First-principles data

TlCaBr3 (thallium calcium bromide) (#63); DFT-r2SCAN; electronic permittivity by r2SCAN 3.79
LiOH·H2O (#8); r²SCAN+D4; volume 7.5 Å³ per atom [measured: LiH3O2 (C2/m): volume = 7.59 Å³/atom (diffraction)]
CrRuAs (#189); DFT-PBE; density 8.56 g/cm³; energy above competing phases 82 meV/atom; cohesive energy 4.72 eV/atom; states at Fermi level 0.64 per eV per atom
Bi2FeSe4 (C2/m); DFT-r2SCAN; largest atomic moment 3.42 μB; magnetisation 0.00 T; lead of parallel spins over the best other order -24 meV per magnetic atom
Ge3Sb2O9 (#176); r²SCAN+rVV10; net magnetic moment 0.00 μB per atom
GdRu2B2 (Fddd); DFT-r2SCAN; calculated band gap 0.00 eV
BiO2 (bismuth dioxide) (#15); r²SCAN+D4; formation energy -1.13 eV per atom
Cr2MnFe2B2 (Cmmm); DFT-r2SCAN (remark: the magnetic order is undecided); net magnetic moment 0.00 μB per atom
Re3S3ICl2 (P-1); DFT-PBE; net magnetic moment 0.00 μB per atom
TlLuZr3S8 (#8); r²SCAN+rVV10; formation energy -1.74 eV per atom
UIr2As2 (#129); DFT-r2SCAN; largest atomic moment 2.47 μB; magnetisation 0.00 T; size of the spin polarisation at Fermi level 0.0 %; lead of parallel spins over the best other order -54 meV per magnetic atom
W4O11Cl2 (#183); DFT-r2SCAN; calculated least direct gap 1.69 eV
Co2BO4 (#74); r²SCAN+U; density 5.49 g/cm³; energy above competing phases 267 meV/atom
SrRhF8 (#2); DFT-r2SCAN; net magnetic moment 0.00 μB per atom
As (Pm-3m); DFT-PBE; energy above competing phases 117 meV/atom
Al2SiCN2 (#36); DFT-HSE06; calculated band gap 4.46 eV
NbPd2 (#71); DFT-r2SCAN; net magnetic moment 0.00 μB per atom
BaTe2S (#63); optB86b-vdW; density 5.47 g/cm³; states at Fermi level 0.831 per eV per atom
CeB3 (#127); DFT-PBE; net magnetic moment 0.00 μB per atom
TiCoB (#189), compare: mixture; PBEsol against the same mixture; energy in PBEsol above the mixture of its competing phases -78 meV per atom
Eu2O3 (europium(III) oxide) (#167); DFT-r2SCAN; net magnetic moment 2.40 μB per atom
RhAsSe3 (R-3); rev-vdW-DF2; net magnetic moment 0.00 μB per atom
VRe2O9 (#36); r²SCAN+U+rVV10; formation energy -1.90 eV per atom
Sc2Pt5In4 (#156); PBEsol, fully quasi-harmonic; mean linear thermal expansion at 300 K in the full quasi-harmonic approximation by PBEsol 15.3 10⁻⁶/K
La2NiFeO6 (#12); r²SCAN+U; formation energy -2.65 eV per atom
CoMnO4H (#18); DFT-r2SCAN; net magnetic moment 0.00 μB per atom
IrTe6Cl3 (#167); r²SCAN+rVV10; volume 29.1 Å³ per atom
Rb2CeCl6 (#164); r²SCAN+rVV10; calculated band gap 1.79 eV
GaTeCl7 (#143); rev-vdW-DF2; density 2.51 g/cm³; energy above competing phases 24 meV/atom
NaCoSi2O6 (#61); DFT-r2SCAN; formation energy -2.42 eV per atom
RbNaNiO3 (#15); DFT-r2SCAN; share of O p in the valence edge 69 %
Ni2SiSe (P-6m2); DFT-PBE; density 6.60 g/cm³; energy above competing phases 173 meV/atom; cohesive energy 4.47 eV/atom; states at Fermi level 0.35 per eV per atom